Simulation summary

Crystal  Symmetry  Case  Functional  Remark  Result  observed
HfTiN(001) surface  C2/m  19.4 Å thick  DFT (r2SCAN)  -  mean distance to the nearest neighbour 2.127 Å; distance between the film's outermost nuclei 17.08 Å; shortest distance between two atoms 2.050 Å  -
Zr4AuN3  P63/mmc  neutral nitrogen vacancy (site 2 of 2), pure-element reservoirs, 48-atom supercell  DFT (PBEsol)  -  defect formation energy 3.93 eV  -
SrCu2SiS4  I-42m  -  DFT (PBEsol)  -  volume 19.2 Å³ per atom  -
LiF  I4/mmm  O substituting for F, under -1.6% of biaxial strain in the (001) plane, 12.5% O  DFT (LDA)  -  net spin moment of the cell 1 μB; largest spin moment on one atom 0.481 μB  -
NaLi3Au4Br8  R-3m  -  DFT (r2SCAN)  -  energy of mixing from LiAuBr2 and NaAuBr2 in the R-3m structure 5.984 meV/atom  -
Cs2TcBr6  -  (110) film, thickness: approx. 11 Å, indexing: ordered cell, substitution: Cl for outermost Br  hybrid DFT (HSE06)  doubtful: the run may have ended in a false, metastable or unconverged electronic or spin state  density of states within about 0.2 eV of the Fermi level 0.552 states/eV per atom  -
Fe3Al2Si3  P-1  -  AM05  -  theoretical widest gap near the Fermi level 0.218 eV; theoretical gap between filled and empty levels 0.218 eV  band gap 0.18 eV (polycrystal, Arrhenius plot of resistivity)
Sr2CoCuP2  P-6m2  -  DFT (PBEsol)  -  energy of formation -0.77 eV per atom  -
BaCaNi4Ge2  P-6m2  manganese substitutional on nickel (6-fold site), 1 in every 16 substituted  r²SCAN+rVV10  doubtful: it includes the strain energy of another functional's geometry  substitution energy 0.30 eV  -
SiTe  Cmc21  sheet, layer number N = 1  HISS+SOC  -  theoretical band gap 1.43 eV  bulk SiTe (amorphous): optical gap 1.24 eV (mobility edge to mobility edge transition, pump-probe reflectivity)
CaS2O6  -  sodium substitutional on calcium in a sheet, 1 in every 4 substituted  DFT (PBEsol)  -  work function 7.96 eV  -
In3GaBP2As3  C2  -  MACE-MPA-0 (machine-learned potential)  -  shear modulus (Hill average) 27.77 GPa; Young's modulus (Hill average) 72.84 GPa; highest zone-centre vibration of the computed cell 416.0 cm⁻¹; energy of mixing from In3Ga2P2As3 and In3B2P2As3 in the Imm2 structure 2.402 meV/atom; Poisson's ratio (Hill average) 0.312; Vickers hardness (empirical estimate) 4.193 GPa  -
Ga6AlAs4Sb3  P1  phosphorus substitutional on arsenic (site 2 of 4), 1 in every 8 substituted  DFT (r2SCAN)  -  lattice constant a 4.145 Å; lattice constant b 7.160 Å; lattice constant c 12.41 Å; mean distance from the doped site to its 4 nearest neighbours 2.411 Å; change in volume per atom -0.832 %  -
Mg3BN3  P4/mmm  cadmium substitutional on boron, 1 in every 4 substituted  hybrid DFT (HSE06)  -  theoretical widest gap near the Fermi level 1.549 eV; theoretical gap between filled and empty levels 0.000 eV; net spin moment of the cell 1 μB; largest spin moment on one atom 0.210 μB  -
ZrTiN2H2  P4mm  -  DFT (PBEsol)  -  reflectance at 589 nm 38.02 %; extinction coefficient at 589 nm 0.731; refractive index at 193 nm 2.666; extinction coefficient at 193 nm 2.124  -
MnAl  Pmma  -  PBEsol+DMFT  -  largest lasting moment of a d shell in the paramagnet 2.247 μB; largest instantaneous moment of a d shell 2.755 μB  -
Ba4PdAu  C2/c  -  DFT (r2SCAN)  -  energy of formation -0.49 eV per atom  -
Ga4As3Sb  Pm  -  hybrid DFT (HSE06)  -  volume 24.3 Å³ per atom  -
AgCu9(110) surface  P4/mmm  3.7 Å thick  DFT (PBEsol)  -  surface energy 1.67 J/m²  -
Ti2Nb2CN3  C2/m  -  PET-OMat-S (machine-learned potential)  -  shear modulus (Hill average) 139.0 GPa; Young's modulus (Hill average) 354.3 GPa; Poisson's ratio (Hill average) 0.275; longitudinal speed of sound in a polycrystal 8.222 km/s; transverse speed of sound in a polycrystal 4.584 km/s; elastic Debye temperature 693.3 K  -
HfTaSn2S8  C2/m  germanium substitutional on tin, 1 in every 4 substituted  r²SCAN+D3(BJ)  -  lattice constant a 24.29 Å; lattice constant b 3.540 Å; lattice constant c 6.152 Å; mean distance from the doped site to its 6 nearest neighbours 2.436 Å; change in volume per atom -1.993 %  -
RbO4Br(100) surface  Pnma  9.4 Å thick  hybrid DFT (HSE06)  -  ionization potential 8.34 eV  -
LiGdO2  Pnma  (001) surface, 7.9 Å film  HSEsol  -  net moment 1.75 μB per atom  -
Ca2Mg5Y  I4/mmm  neutral H interstitial, 32-atom cell, from the pure elements  DFT (r2SCAN)  -  defect formation energy -0.57 eV  -
HgZn4SeTe4(11-20) surface  R3m  8.6 Å thick  HISS  -  electron affinity 3.48 eV  -
CoFe(110) surface  Pm-3m  4.0 Å thick  MEAM (force field)  -  surface energy 2.38 J/m²  -
hexagonal Mn3Ge  -  -  SevenNet-0 (machine-learned potential)  -  volume 12.1 Å³ per atom  -
HfRuPdGa(100) surface  I-4m2  4.2 Å thick  DFT (PBEsol)  -  density of states within about 0.2 eV of the Fermi level 0.641 states/eV per atom  -
MoNi2Zn  -  (110) film, ca. 7 Å thick  hybrid DFT (HSE06)  -  theoretical band gap 0.00 eV  -
In2Ti2O7  C2/m  (110) surface, 10.4 Å film  MS-B86bl  -  electron affinity 3.72 eV  -
Y6IrRhO14  C2  -  mBEEF  doubtful: it includes the strain energy of another functional's geometry  energy of formation -2.94 eV per atom  -
Pb2HgS3(100) surface  C2/m  6.0 Å thick  DFT (LDA)  -  electron affinity 4.68 eV  -